Calculated properties

At the r²SCAN level, hexagonal TcCr7N16 (P-6m2) (remark: the magnetic order is undecided) shows a largest atomic moment of 0.80 μB, a magnetisation of 0.06 T and a size of the spin polarisation at Fermi level of 53 %.

At the r²SCAN+rVV10 level, cubic RhPS (P213) shows a density of 6.11 g/cm³, an energy above competing phases of 17 meV/atom and a cohesive energy of 5.02 eV/atom. As measured, RhPS (pyrite type) has a density of 6.14 g/cm³ (298 K, X-ray density).

At the r²SCAN level, monoclinic In2Te2S3 (Cm) (no spin) shows a volume of 29 Å³/atom.

According to the study of a defect (r²SCAN, against HSE06's band edges), a Ca interstitial in zinc-blende CdSe (F-43m) has a defect's formation energy in mid-gap, under the growth that favours it of 0.64 eV and an interstitial's formation energy in mid-gap, from its element of -2.48 eV.

At the G₀W₀@HSE06 level, cubic Mg2Ge (start: HSE06) shows a least direct gap by G0W0 from HSE06 of 1.96 eV and an excess of the least direct gap over the band gap by G0W0 from HSE06 of 1.14 eV. Experiment gives it a smallest direct gap of 1.64 eV.

At the r²SCAN level, a dilute Cu dopant in monoclinic MoW2Nb8 (C2/m) shows a heat of solution of Cu of 0.49 eV, a heat of solution of Cu at saturation of 0.52 eV, a change of volume by one atom of Cu of -3.0 Å³ and an excess of the heat at saturation over that from the element of 0.03 eV.

According to r²SCAN+rVV10, tetragonal ZnLa2Sb4 (P-4m2) has a shear modulus of 30 GPa and a Young's modulus of 77 GPa.

At the r²SCAN level, trigonal Ru16MnCa7O48 (P-31m) (remark: the magnetic order is undecided) shows a largest atomic moment of 4.22 μB and a magnetisation of 0.07 T.

At the HSE06 level, rhombohedral CdHgSeS (R3m) shows a complexity factor of the holes in HSE06 of 1.3, a hole mass in HSE06, in the lightest direction of 0.29 mₑ, a hole mass in HSE06, in the heaviest direction of 2.74 mₑ, a least vertical distance from the holes' band to the next, near its edge, in HSE06 of 0.16 eV, an assured complexity factor of the holes in HSE06 of 1.3 and an assured density-of-states mass of the holes in HSE06 of 0.49 mₑ.

According to G0W0 with spin-orbit coupling, hexagonal Ba3As2P (P-62m) has a computed band gap of 1.2 eV.

At the r²SCAN level, the (112) surface of Ni12Pt3Al (P4/mmm) shows a surface energy of 2.2 J/m2.

According to r²SCAN, rhombohedral V9Ta4 (R-3m) (remark: the magnetic order is undecided) has a net moment of 0.1 μB/atom.

At the r²SCAN level, rhombohedral In2CoFe4 (R-3m) shows a bulk modulus of 131 GPa.

At the r²SCAN+rVV10 level, tetragonal Sn3InTe4 (1 1 0) (P4/mmm) shows a work function of 4.3 eV.

According to r²SCAN, hexagonal PtCsGe (P63/mmc) has a density of 7.24 g/cm³, an energy above competing phases of 133 meV/atom, a cohesive energy of 3.75 eV/atom and a states at Fermi level of 0.68 per eV per atom.

According to r²SCAN, ThNiSn (F-43m) has a computed least direct gap of 0.53 eV.

According to r²SCAN+rVV10, rhombohedral HoKSe2 (R-3m) has a volume of 28 Å³/atom.

At the r²SCAN level, MgHfBi (I4/mmm) shows a density of 9.43 g/cm³, an energy above competing phases of 34 meV/atom, a cohesive energy of 3.73 eV/atom and a states at Fermi level of 0.43 per eV per atom.

According to r²SCAN, tetragonal Al4Ag8Sr (1 1 0) (I4/mmm) has a surface energy of 1.0 J/m2.

At the r²SCAN level, rhombohedral Ir3Cu3S8 (0001) (R-3m) shows a surface energy of 0.6 J/m2.

At the r²SCAN level, a dilute Ge dopant in orthorhombic AlZr4C2 (Cmcm) shows a heat of solution of Ge on C's site of -0.30 eV, a heat of solution of Ge on C's site at saturation of 1.68 eV and a change of volume by one atom of Ge on C's site of 16.0 Å³.

At the a fit to the RPA's screening (on r²SCAN's bands) level, PbZn26O27 (F-43m) shows an inverse range of the screening of 1.34 Å⁻¹.

At the r²SCAN level, orthorhombic Mo4W4V (0 0 1) (Fmmm) shows an adsorption energy of H2O by r2SCAN of -0.59 eV, an adsorption energy of NH3 by r2SCAN of -0.96 eV and an adsorption energy of H2O less that of NH3 by r2SCAN of 0.364 eV.

According to r²SCAN+D4, CdSb4Se7 (P-3m1) has an energy of formation of -0.3 eV/atom.

According to r²SCAN, the (130) surface of Sr2Ni9Ga (Cmmm) has a surface energy of 1.5 J/m2.

At the r²SCAN+rVV10 level, orthorhombic SnZn5La2 (Amm2) shows a density of 7.15 g/cm³, an energy above competing phases of 70 meV/atom, a cohesive energy of 3.00 eV/atom and a states at Fermi level of 0.32 per eV per atom.

At the r²SCAN+rVV10 level, NiAs-type RhTe (remark: with most of the surface rearranged) shows an elongation of the equilibrium shape of 1.29, a flatness of the equilibrium shape of 1, a share of the equilibrium shape on its main form of face of 76 %, a mean surface energy of the equilibrium shape of 0.67 J/m², a formation energy of a 5 nm particle of -0.247 eV per atom and a sphericity of the equilibrium shape of 0.93.

According to r²SCAN, monoclinic AlFe3Mn4 (1 1 2) (C2/m) (slab: large) has an adsorption energy of H by r2SCAN of -0.862 eV, an adsorption energy of CO by r2SCAN of -2.13 eV and an adsorption energy of H less that of CO by r2SCAN of 1.27 eV.

According to r²SCAN+D4, the (01-15) surface of rhombohedral Bi2Se3 (R-3m) has a surface energy of 0.4 J/m2.

According to r²SCAN+rVV10, monoclinic SbAsSe3 (P21/c) has an energy of formation of -0.2 eV/atom.

At the r²SCAN level, tetragonal NiSi3P4 (I-42m) shows a volume of 17 Å³/atom. Experimentally, NiSi3P4 (I-42m) has a volume of 17.22 Å³/atom (diffraction).

At the r²SCAN+rVV10 level, triclinic ordered Ge0.4375Si0.5625 (P1) shows a bulk modulus of 88 GPa.